At the PBE level, KO₉W₃ (#183) (ε_[0001] = +0.8%, uniaxial) shows a volume of 14.4 Å^3/atom.
At the PBE level, titanium orthosilicate (TiSiO₄) (#216) shows a mass density of 1.853 g cm⁻³, a ⟨d_NN⟩ of 1.662 Å, an a of 7.946 Å and an average of the 4 shortest interatomic distances from the Ti site of 1.808 Å.
According to MACE-MPA-0 (machine-learned potential), LiO₆Ti₃ (#164) (remark: doubtful: it includes the strain energy of another functional's geometry) has a ΔH_f of -2.92 eV/atom.
According to PBE+D3(BJ), rock-salt lanthanum phosphide (+3% (001) biaxial strain, out-of-plane dimension fixed) (remark: without LO-TO splitting) has a maximum zone-center phonon frequency (no LO-TO splitting) of 193 cm⁻¹.
At the PBEsol level, CdMnSe2 (Cm) (+0.75% uniaxial strain along [001]) shows a magnetic moment per atom of 0.00 Bohr magnetons per atom.
At the SevenNet-l3i5 (machine-learned potential) level, mercury thiogallate (HgGa₂S₄) (#5) shows a volume of 23.7 Å^3/atom. Experiment gives HgGa2S4 (I-4) a volume of 22.21 Å³/atom (diffraction).
At the RPBE+D3 level, Al4SbAs3 (P3m1) shows an average electron effective mass of 0.15 m_e.
At the PBEsol level, CoPdNiSi6 (P3m1) shows a volume of 13.7 Å^3/atom.
According to PBEsol, GeSi₃Ta₄ (#47) has a volume of 15.7 Å^3/atom.
At the Stillinger-Weber (force field) level, HgS₂Zn (#160) (at p = 4 GPa) shows a lowest optical phonon frequency at Γ (imaginary shown as negative) of 85.67 cm⁻¹.
According to PW91, GST124 (GeSb₂Te₄) (#119) has a ΔH_f of -0.01 eV/atom. When GeSb2Te4 (phase not stated) is measured, the formation enthalpy is -92 kJ/mol.
According to PET-OMat-S+D3(BJ) (machine-learned potential), BaPbO3 (Imma) (-0.5% uniaxial strain along [100]) has a strain energy of 0.193 meV/atom and a uniaxial normal stress (compression negative) of -0.752 GPa.
At the PET-MAD-S 1.6 (machine-learned potential) level, sphalerite (zinc sulphide) (ε_[111] = +2%, uniaxial) shows a volume of 19.8 Å^3/atom. As measured, unstrained ZnS (F-43m) has a volume of 20.51 Å³/atom (diffraction).
At the PBEsol level, Cr₃Mo₂N₆W (#8) shows a volume of 8.9 Å^3/atom.
At the WC level, AlMn₂Nb (#225) (AFM stacking of FM (111) layers) (remark: doubtful: it includes the strain energy of another functional's geometry) shows an energy referenced to the solution from a ferromagnetic initial guess of 91.41 meV per Mn atom.
According to PBEsol, δ-WN (P-6m2) has a mean density of states in a window of roughly ±0.2 eV centred on E_F of 0.504 states/eV per atom and a Fermi-surface average of v_F of 7.194 10⁵ m/s.
At the SevenNet-l3i5 (machine-learned potential) level, Ni₃Pd₂RuSi₃ (#38) ((001) biaxial strain, ε = -1.5%) shows a strain energy of 3.795 meV/atom and a ⟨σ_∥⟩ (tension positive) of -3.249 GPa.
According to r2SCAN, Ba₂O₉SrTi₃ (#8) ((001) biaxial strain, ε = +1%) has an average electron effective mass of 1.00 m_e.
At the r2SCAN level, As₃Ga₄P (#156) (remark: doubtful: it includes the strain energy of another functional's geometry) shows a ΔH_f of -0.45 eV/atom.
At the PBE level, ruthenium monosilicide (RuSi) (#216) shows a ΔH_f of 0.29 eV/atom. In experiments on RuSi (phase not stated), the formation enthalpy is -67 kJ/mol (298 K).
At the r2SCAN level, In₂STe (#69) ((001) biaxial strain, ε = +0.8%) shows a maximum first-shell Te–neighbour separation r_max of 2.825 Å and an out-of-plane strain ε_⊥ for the (001) orientation of -0.605 %.
According to SevenNet-l3i5 (machine-learned potential), KLiNbO₆Ta (#146) (remark: without LO-TO splitting) has a maximum zone-center phonon frequency (no LO-TO splitting) of 901 cm⁻¹.
At the revTPSS level, MgO₈W₂Zn (#3) (remark: doubtful: it includes the strain energy of another functional's geometry) shows a ΔH_f of -2.10 eV/atom.
According to HSE06@PBE, Mo₃S₈W (#25) has a computed band-gap energy of 1.38 eV.